Computed values

- F6MgPb (space group R-3, rhombohedral), tin substituting for lead, on 1 of 4 sublattice sites: hybrid DFT (HSE06) theoretical maximum gap around the Fermi energy 5.615 eV, theoretical energy gap between occupied and unoccupied states 5.615 eV
- strontium tin oxide (space group Imma, orthorhombic), silicon substituting for tin, dopant: Si, 8.33%: B3LYP+SOC theoretical maximum gap around the Fermi energy 3.317 eV, theoretical energy gap between occupied and unoccupied states 3.317 eV; vs experiment: SrSnO3 (Pnma): optical gap 3.88 eV (298 K, direct allowed, undoped sample, UV-visible absorption)
- O7SbY3 (space group Cmcm, orthorhombic), scandium substituting for yttrium (8-fold site), on 1 of 12 sublattice sites: r2SCAN0 theoretical maximum gap around the Fermi energy 6.122 eV, theoretical energy gap between occupied and unoccupied states 6.122 eV
- calcium wolframate (space group I4_1/amd, tetragonal), tantalum substituting for tungsten, on 1 of 6 sublattice sites: CAM-B3LYP theoretical maximum gap around the Fermi energy 5.388 eV, theoretical energy gap between occupied and unoccupied states 3.426 eV, total magnetic moment per cell 1 Bohr magnetons, largest local magnetic moment (spin contribution) 0.261 Bohr magnetons
- AlB2N3 (space group Pm, monoclinic), antimony substituting for nitrogen (site 4 of 6), on 1 of 36 sublattice sites: hybrid DFT (HSE06) theoretical maximum gap around the Fermi energy 2.374 eV, theoretical energy gap between occupied and unoccupied states 2.374 eV
- Cl6In2KLa (space group R3, rhombohedral), neutral interstitial hydrogen atom, 30-atom supercell: DFT (PBEsol) theoretical maximum gap around the Fermi energy 1.915 eV, theoretical energy gap between occupied and unoccupied states 0.530 eV
- Ba2AuP (space group R-3m), neutral Ba interstitial, 28-atom cell: DD-RSH-CAM theoretical maximum gap around the Fermi energy 0.688 eV
- AcBiNa2Se4 (space group P2/m, monoclinic), hafnium substituting for actinium, on 1 of 4 sublattice sites: r2SCAN+rVV10 theoretical maximum gap around the Fermi energy 1.766 eV, theoretical energy gap between occupied and unoccupied states 0.000 eV
- GeCu2O4 (space group C2/c), Fe substituting for Cu, 1 in 8: MN15 (remark: doubtful) theoretical maximum gap around the Fermi energy 3.131 eV
- Ga2S2Te (space group I4_1md, tetragonal), lithium substituting for gallium, on 1 of 12 sublattice sites: DFT (r2SCAN) theoretical maximum gap around the Fermi energy 0.993 eV, theoretical energy gap between occupied and unoccupied states 0.993 eV
- GeO4Si (space group I-4, tetragonal), tin substituting for germanium, on 1 of 5 sublattice sites: GW (G0W0 from r2SCAN) theoretical maximum gap around the Fermi energy 7.542 eV, theoretical energy gap between occupied and unoccupied states 7.542 eV
- LaN2OTa (space group P2_1/m, monoclinic), germanium substituting for nitrogen (4-fold site), on 1 of 12 sublattice sites: hybrid DFT (HSE06) theoretical maximum gap around the Fermi energy 1.115 eV, theoretical energy gap between occupied and unoccupied states 1.115 eV, total magnetic moment per cell 1 Bohr magnetons, largest local magnetic moment (spin contribution) 0.293 Bohr magnetons; vs experiment: undoped LaN2OTa (monoclinic perovskite, C2/m): band gap 1.95 eV (powder, UV-vis diffuse reflectance)
- ScTaO4 (space group P21), N substituting for O (site 4 of 4), 12.5% N: PBE0 (remark: doubtful) theoretical maximum gap around the Fermi energy 3.081 eV
- Hf2PtS3Se3, phosphorus substituting for selenium (site 1 of 3) in a sheet, on 1 of 9 sublattice sites: hybrid DFT (HSE06) theoretical maximum gap around the Fermi energy 1.290 eV, theoretical energy gap between occupied and unoccupied states 0.000 eV
- AlHNaP (space group P6_3mc, hexagonal), neutral interstitial copper atom, 72-atom supercell: DD-r2SCANH (remark: doubtful: the k-mesh, or the interpolation on it, may be too coarse) theoretical maximum gap around the Fermi energy 2.843 eV
- MgO2Zn (space group Cmmm, orthorhombic), nitrogen substituting for oxygen (site 3 of 4), on 1 of 12 sublattice sites: DFT (PBEsol) (remark: doubtful: the moment doesn't fit the electron count, so bands are partly filled on this k-mesh) theoretical maximum gap around the Fermi energy 1.526 eV, theoretical energy gap between occupied and unoccupied states 0.000 eV; vs experiment: MgO2Zn (alloy, P63mc): band gap 4.5 eV (film)
- Bi3SbSeTe5 (space group Cm, monoclinic), neutral bismuth vacancy (site 2 of 3), 30-atom supercell: optPBE-vdW (remark: doubtful: the moment doesn't fit the electron count, so bands are partly filled on this k-mesh) theoretical maximum gap around the Fermi energy 0.458 eV, theoretical energy gap between occupied and unoccupied states 0.000 eV
- Mg2O3Zn (space group Cmmm, orthorhombic): GW (G0W0 from r2SCAN) theoretical maximum gap around the Fermi energy 4.657 eV, theoretical energy gap between occupied and unoccupied states 4.657 eV
- dizinc stannate (space group Cmmm, orthorhombic), sulfur substituting for oxygen (3-fold site), on 1 of 16 sublattice sites: DFT (r2SCAN) theoretical maximum gap around the Fermi energy 0.928 eV, theoretical energy gap between occupied and unoccupied states 0.928 eV
- Al6AsSb5 (space group Cm, monoclinic), neutral arsenic antisite on the antimony site (site 5 of 5), 48-atom supercell: DFT (PBEsol) (remark: doubtful: it relaxed to a cell whose proportions differ from the given one's by over 8%) theoretical maximum gap around the Fermi energy 0.774 eV, theoretical energy gap between occupied and unoccupied states 0.774 eV
- AlAs2In4P3 (space group Imm2, orthorhombic): DFT (r2SCAN) theoretical maximum gap around the Fermi energy 1.031 eV, theoretical energy gap between occupied and unoccupied states 1.031 eV
- chalcopyrite CdSiAs2 (space group I-42d), Mn substituting for Cd, 1 in 8: DFT (PBEsol) theoretical maximum gap around the Fermi energy 0.553 eV, theoretical energy gap between occupied and unoccupied states 0.553 eV; vs experiment: undoped CdSiAs2 (I-42d): band gap 1.6 eV
- Mo3Se6Te2W (space group P-6m2, hexagonal): DD-RSH-CAM theoretical maximum gap around the Fermi energy 1.008 eV, theoretical energy gap between occupied and unoccupied states 1.008 eV
- Cd3HgZn3Te7 (space group R3m): DFT (r2SCAN) theoretical maximum gap around the Fermi energy 0.763 eV, theoretical energy gap between occupied and unoccupied states 0.763 eV
- CdHg3S5Zn (space group Cm, monoclinic): hybrid DFT (HSE06) theoretical maximum gap around the Fermi energy 0.949 eV, theoretical energy gap between occupied and unoccupied states 0.949 eV
- Sn3Ge3Se2Te4 (space group P1), neutral Se interstitial, 24-atom cell: r2SCAN0 (remark: doubtful: the k-mesh, or the interpolation on it, may be too coarse) theoretical maximum gap around the Fermi energy 0.784 eV, theoretical energy gap between occupied and unoccupied states 0.784 eV
- Hf2O8SiTi (space group I-4m2, tetragonal): DFT-LDA theoretical maximum gap around the Fermi energy 3.628 eV, theoretical energy gap between occupied and unoccupied states 3.628 eV
- AlN2Sc (space group P2/m, monoclinic): hybrid DFT (HSE06) theoretical maximum gap around the Fermi energy 1.900 eV, theoretical energy gap between occupied and unoccupied states 1.900 eV
- SiTeI (space group C2/m), Se substituting for Te, 8.33% Se: DD-r2SCANH (remark: doubtful: the k-mesh, or the interpolation on it, may be too coarse) theoretical maximum gap around the Fermi energy 2.362 eV, theoretical energy gap between occupied and unoccupied states 2.362 eV
- Cu2GeHgS3Se (space group Cm, monoclinic), indium substituting for mercury, on 1 of 4 sublattice sites: HSEsol theoretical maximum gap around the Fermi energy 0.591 eV, theoretical energy gap between occupied and unoccupied states 0.000 eV
- LiNbO6Sc2 (space group R3, rhombohedral), molybdenum substituting for niobium, on 1 of 4 sublattice sites: hybrid DFT (HSE06) theoretical maximum gap around the Fermi energy 2.795 eV, theoretical energy gap between occupied and unoccupied states 1.813 eV, total magnetic moment per cell 1 Bohr magnetons
- In3AlN4 (space group Amm2): DFT (r2SCAN) theoretical maximum gap around the Fermi energy 0.526 eV, theoretical energy gap between occupied and unoccupied states 0.526 eV